DFT-PBE run on ZrTa2C3 [Pmmn], (010)-oriented surface, t_film = 6.8 Å finished: mean distance to the nearest neighbour = 2.197 Å, distance between the film's outermost nuclei = 4.713 Å, shortest distance between two atoms = 2.082 Å
rev-vdW-DF2 run on scheelite ZrGeO4 finished: volume = 11 Å³ per atom [experiment: volume = 10.41 Å³/atom (diffraction)]
PET-MAD-S 1.6+D3(BJ) (machine-learned potential) run on 3R-MoS2 finished: shear modulus (Hill average) = 40.71 GPa, Young's modulus (Hill average) = 99.55 GPa, elastic constant C11 = 241.6 GPa, elastic constant C12 = 72.13 GPa, elastic constant C13 = 7.65 GPa, elastic constant C33 = 50.43 GPa [experiment: C33 = 48.32 GPa (3-layer polytype, Raman interlayer breathing modes); MoS2 (phase not stated): Young's modulus = 270 GPa (ultrathin 2D layer)]
DFT-r2SCAN run on PtPdGeSi [P21/m] finished: density of states within about 0.2 eV of the Fermi level = 0.243 states/eV per atom